Simulation summary

DFT-HSE06 run on YScInN3 [P3m1], neutral Y-on-Sc antisite, 24-atom cell finished: calculated widest gap near the Fermi level = 2.174 eV, calculated gap between filled and empty levels = 2.174 eV
HSE06@PBE run on Ba2ZrSnO6 [P4/mmm], neutral zirconium interstitial (Zr_{i}), 30-atom supercell finished: calculated widest gap near the Fermi level = 2.964 eV, calculated gap between filled and empty levels = 1.491 eV; vs lab value: undoped BaZr0.5Sn0.5O3 (alloy, Pm-3m): band gap 4.2 eV (UV-vis diffuse reflectance at room temperature)
DFT-HSE06 run on AgBiMo2O8 [I-4], Pb substituting for Ag, 1 in 4 finished: calculated widest gap near the Fermi level = 2.891 eV, calculated gap between filled and empty levels = 0.000 eV, largest spin moment on one atom = 0.091 μB
HSE06@PBE run on Ga2BiSe4 [P4/nnc] finished: calculated widest gap near the Fermi level = 2.712 eV, calculated gap between filled and empty levels = 2.712 eV